Computed values

PBE+D3(BJ) run on W2MoReTe8 [Pm], +1.6% uniaxial strain along [100] finished: calculated band gap Eg = 0.00 eV
DFT (PBE) run on ZrSSe, 2D slab finished: electron affinity χ = 5.14 eV
MACE-MPA-0 (machine-learned potential) run on Hg₄Sb [R3̄m, no. 166], under 1.5 GPa pressure (remark: doubtful: it relaxed to a cell whose proportions differ from the given one's by over 8%) finished: V/N = 25.9 A^3/atom
GFN1-xTB (tight binding) run on hexagonal-diamond germanium, biaxial ε∥ = +1.2%, (0001) plane finished: V/N = 24.8 A^3/atom; vs measured: unstrained Ge (Fd-3m): volume 22.63 Å³/atom (298 K, diffraction)